When B2 AgSc (space group Pm-3m, no. 221) is calculated with r2SCAN+rVV10, the formation energy from the elements is -0.26 eV/atom. Experimentally, it has a formation enthalpy of -52.5 kJ/mol.